| Compound | Symmetry | System | Method | Remark | Result | measured |
|---|---|---|---|---|---|---|
| defect stannite ZnGa2Se4 | I-42m | - | PBEsol | - | theoretical band gap 1.06 eV | band gap = 2.32 eV (defective stannite, single crystal, 298 K, optical absorption) |
| NaGaO2 (sodium gallate) | I-42d | - | SevenNet-0 (machine-learned potential) | - | mean atomic volume 13.5 Å³ per atom | NaGaO2 (Pna21): volume = 13.12 Å³/atom (diffraction) |
| Ta6MoRh | Cmmm | same cell size and shape as V6MoRh | r²SCAN | - | D(E) averaged from about 0.2 eV below to about 0.2 eV above E_F 0.422 states/eV per atom | - |
| L12 PtCu3 | - | under uniaxial strain of +1% in the [110] direction | BLYP | without LO-TO splitting | maximum zone-center phonon frequency (no LO-TO splitting) 216 cm⁻¹ | - |